HSE06 gives Se₆TlU₂ in Immm, orthorhombic (+3.6% biaxial (001) strain at constant perpendicular cell length) a calculated band-gap energy of 0.00 eV. HSE06 gives Br₂I₂Li₂Zn in P1, triclinic a cell volume per atom of 31.9 Å3/atom. DD-RSH-CAM gives C₅H₁₀N₂NiO₈ in P-1, triclinic (at 2 gigapascals) a calculated band-gap energy of 6.31 eV. HSE06 predicts that fergusonite YNbO4 in C2/c has a calculated Eg (direct) of 5.450 eV and a hole conductivity effective mass (directional harmonic mean) of 1.699 m_0. In the lab, it shows a band gap of 4.55 eV (monoclinic fergusonite, powder, UV-vis diffuse reflectance). PBEsol predicts that SbTe₆Ti₃ in R-3, rhombohedral has a cell volume per atom of 27.9 Å3/atom. HSE06 gives Y3Ni3Cd2N2 in R-3m (remark: doubtful: it includes the strain energy of another functional's geometry) a formation energy per atom of -0.41 eV/atom. LDA predicts that Na₂PRb in R3m, rhombohedral (remark: doubtful: it includes the strain energy of another functional's geometry) has a formation energy per atom of -0.28 eV/atom. LDA gives NaCl-type indium arsenide (at 1 gigapascals) a cell volume per atom of 21.6 Å3/atom. In experiments on InAs (F-43m) at ambient pressure, the volume is 27.79 Å³/atom (diffraction). r2SCAN gives LaMnGe in P4/nmm (-1% uniaxial strain along [001]) (remark: doubtful: it relaxed to a cell whose proportions differ from the given one's by over 8%) a magnetic moment of 1.28 μB/atom. PBEsol+D3(BJ) gives PbHg2Te3 in P-3m1 (at 1 GPa) a cell volume per atom of 27.3 Å3/atom. PET-OMat-S (machine-learned potential) predicts that Cu₇Nb₆ in R-3m, rhombohedral has a formation energy per atom of 0.03 eV/atom. HSE06 gives CrHgO2 in R-3m (spins up-up-down-down) a magnetic moment of 0.00 μB/atom. WC gives Hf₂O₆PbSr in Imm2, orthorhombic (+1.5% (100) biaxial strain) a calculated band-gap energy of 3.47 eV. PBEsol gives AlCr₂LaO₆ in R3, rhombohedral (remark: not the ground state) an elastic stiffness constant C44 of 90.90 GPa, a max. atomic spin moment ms of 2.473 Bohr magnetons, a Poisson's ratio (Hill) of 0.299, a longitudinal acoustic velocity (polycrystalline average) of 7.396 km s⁻¹, an aggregate shear-wave velocity VS of 3.962 km s⁻¹ and an elastic Debye temperature θD of 599.7 K. HSE06 predicts that MgTa2O6 in P42/mnm (+3% uniaxial strain along [110]) has a calculated Eg (direct) of 4.388 eV, a hole conductivity effective mass (directional harmonic mean) of 2.157 m_0, a strain energy per atom of 11.24 meV atom⁻¹ and an applied uniaxial stress (σ > 0 for tension) of 10.30 GPa. As measured, MgTa2O6 (P42/mnm) has an optical gap of 4.28 eV (at an unstated temperature, from the absorption edge in transmission, on a single crystal). LDA gives Li₇Pt in Fm-3m, cubic a calculated band-gap energy of 0.00 eV.